Simulation summary

Task: estimate the HSE06+D3 result for defect chalcopyrite zinc selenogallate.
Answer: cell volume per atom 23.1 A^3/atom

Task: estimate the BLYP result for LaVI5O16 [P21/c].
Answer: cell volume per atom 17.2 A^3/atom
When it is measured, the volume is 15.52 Å³/atom (293 K, diffraction).

Q: What does BLYP give for NaSi3BO8 [P-1]?
A: The elastic stiffness coefficient c33 is 106 GPa, the elastic stiffness coefficient c44 is 56.8 GPa and the elastic stiffness coefficient c66 is 35.2 GPa.

Q: What does r²SCAN+rVV10 give for CoGa2O4 (cobalt gallate) [Imma]?
A: The cell volume per atom is 10.1 A^3/atom.

Task: estimate the G0W0@r²SCAN result for monoclinic thallium gallium selenide (based on the r²SCAN-rVV10 crystal structure).
Answer: calculated E_gap 2.29 eV
In experiments on it, the band gap is 1.95 eV (monoclinic, indirect).

Task: estimate the r²SCAN+rVV10 result for CsCl-type thallium monochloride.
Answer: elastic stiffness coefficient c33 51.1 GPa, elastic stiffness coefficient c44 12.6 GPa and elastic stiffness coefficient c66 12.6 GPa
Experiment gives it a C44 of 7.69 GPa (single crystal).

Q: What does PBE0 give for antifluorite dilithium telluride?
A: The calculated direct gap E_g^dir is 4.68 eV.

Task: estimate the r²SCAN+U result for spinel CdCr2O4 [Fd-3m] (remark: the highest of several; with HSE06's ε∞).
Answer: ν_LO(Γ) 689 1/cm

Task: estimate the BEEF-vdW result for Heusler Ni2NbGa [Fm-3m].
Answer: cell length a 6.015 angstrom
Measurements on it find a = 5.956 Å (experimental value quoted from Waki et al.).

Task: estimate the HISS result for TlBiTe2 (thallium bismuth ditelluride) [R-3m] (based on the r²SCAN-rVV10 crystal structure).
Answer: calculated direct gap E_g^dir 0.75 eV

Task: estimate the DFT (r2SCAN) result for A15 Nb3Ir.
Answer: cohesive energy per atom 7.07 eV atom⁻¹

Q: What does vdW-DF3-opt2 give for AgGaTe2 [I-42d]?
A: The formation enthalpy is -0.21 eV atom⁻¹.
In the lab, it shows a formation enthalpy of -119.6 kJ/mol (298 K, EMF).